Calculated properties

We ran r2SCAN on IrCuAl2 [Cmme] (-1.6% uniaxial strain along [010]) and found that its unit cell dimension a is 5.091 Å, its b is 7.926 Å, its c-axis lattice parameter is 5.225 Å, its density is 9.757 g/cm3, its mean nearest-neighbour distance is 2.531 Å and its shortest Al–neighbor distance in the first coordination shell is 2.523 Å. In experiments on IrCuAl2 (Cmme), a = 5.065 Å (X-ray powder diffraction, on the paper's own axes).
We ran r2SCAN on L21 Fe₂MnSi and found that its unit cell dimension a is 5.551 Å, its density is 7.562 g/cm3 and its mean nearest-neighbour distance is 2.404 Å. Measurements on Fe2MnSi (Fm-3m) find a = 5.59 Å (diffraction).
We ran r²SCAN+D3(BJ) on trigonal NbPt₄Se₈Te₂ [No. 156] ((0001) biaxial strain, ε = +2.4%) and found that its unit cell dimension a is 3.822 Å, its c-axis lattice parameter is 26.67 Å, its density is 8.664 g/cm3, its mean nearest-neighbour distance is 2.579 Å, its shortest Nb–neighbor distance in the first coordination shell is 2.650 Å and its longest Nb–X distance (X = first-shell neighbor) is 2.838 Å.
When orthorhombic Co₂FeMn₃Ni₆ [No. 25] ((001) biaxial strain, ε = -1%) is calculated with PBEsol, the unit cell dimension a is 3.509 Å, the b is 4.854 Å, the c-axis lattice parameter is 7.442 Å, the density is 9.049 g/cm3, the mean nearest-neighbour distance is 2.416 Å and the shortest Co–neighbor distance in the first coordination shell is 2.397 Å.
When rhombohedral GaInSb₂ [No. 160] is calculated with r2SCAN, the unit cell dimension a is 4.489 Å, the c-axis lattice parameter is 88.21 Å, the density is 5.542 g/cm3 and the mean nearest-neighbour distance is 2.717 Å.
We ran r2SCAN on orthorhombic MoNbW₅ [No. 42] ((010) biaxial strain, ε = -1%) and found that its unit cell dimension a is 3.146 Å, its b is 4.535 Å, its c-axis lattice parameter is 31.25 Å, its density is 16.51 g/cm3, its mean nearest-neighbour distance is 2.713 Å and its shortest W–neighbor distance in the first coordination shell is 2.703 Å.
We ran r2SCAN on orthorhombic GeO₄W [No. 52] ((001) biaxial strain, ε = -2%) and found that its unit cell dimension a is 5.435 Å, its b is 11.19 Å, its c-axis lattice parameter is 5.063 Å, its density is 6.912 g/cm3, its mean nearest-neighbour distance is 1.862 Å and its shortest W–neighbor distance in the first coordination shell is 1.809 Å.
When YMn2Co2 [I4/mmm] (-0.5% biaxial strain in the (110) plane) is calculated with r2SCAN (remark: doubtful), the unit cell dimension a is 3.910 Å, the c-axis lattice parameter is 10.11 Å, the density is 6.808 g/cm3, the mean nearest-neighbour distance is 2.426 Å, the shortest Y–neighbor distance in the first coordination shell is 2.956 Å and the longest Y–X distance (X = first-shell neighbor) is 3.194 Å.